GGA-PBEsol run on Ba3Pt7Sn2 [C2/m, no. 12], neutral carbon at an interstitial site (C_i), 36-atom host supercell, chemical potentials taken from the elemental phases finished: formation enthalpy = 1.71 eV
r2SCAN+rVV10 run on VMnFeGa [F-43m, no. 216] (remark: doubtful) finished: magnetization M = 1.09 μB per atom [experiment: VMnFeGa (alloy, disordered L2_1-type Heusler, Fe/Mn mixed 50:50, Fm-3m): saturation moment per atom 0.23 μB (5 K, isothermal magnetization)]